Computed values

crystal & space group & system & theory & result & lab value \\
\hline
double perovskite Ba$_2$MgWO$_6$ & No. 225 & - & DFT-PBE & volume per atom 13.7 A^3/atom & volume 13.32 Å³/atom (diffraction) \\
CdZnS$_2$ & No. 115 & (001) biaxial strain, ε = -2.4% & PET-OMAD-S+D3(BJ) (machine-learned potential) & volume per atom 20.9 A^3/atom & - \\
AlB2-type TaB2 & P6/mmm & - & DFT-PBE & in-plane ρ$_0$ × λ (⊥ c) 5.775 10⁻¹⁶ Ω m²; ρλ figure of merit for c-axis transport 5.545 10⁻¹⁶ Ω m² & - \\
Al & Fm-3m & - & DFT-r2SCAN & volume per atom 15.9 A^3/atom & volume 16.41 Å³/atom (diffraction) \\
B$_6$O & No. 166 & (0001) biaxial strain, ε = -3% & DFT-PBEsol & effective mass of electrons 0.33 m₀ & - \\
L12 PdCu3 & Pm-3m & -0.8% biaxial strain in the (001) plane & MEAM (force field) & volume per atom 12.0 A^3/atom & unstrained PdCu3 (Pm-3m): volume 12.56 Å³/atom (diffraction) \\
CdAs$_2$O$_6$ & No. 162 & under an applied pressure of 3 GPa & PET-OMat-S (machine-learned potential) & lowest Γ-point phonon frequency excluding acoustic modes (imaginary reported as negative) 134.1 cm⁻¹; average lattice thermal conductivity at 300 K 10.67 W/(m K); lattice thermal conductivity perpendicular to the c axis at 300 K 13.09 W/(m K); lattice thermal conductivity in the c direction at 300 K 5.825 W/(m K); average lattice thermal conductivity of the isotopically pure crystal at 300 K 10.81 W/(m K) & - \\
MgZnO$_2$ & No. 115 & (100) biaxial strain, ε = -2% & SCAN & hole eff. mass (directional harmonic avg.) 0.937 m₀; strain energy E$_s$ 6.726 meV/atom; average in-plane stress (σ$_{xx}$ + σ$_{yy}$)/2 (tensile > 0) -4.431 GPa & - \\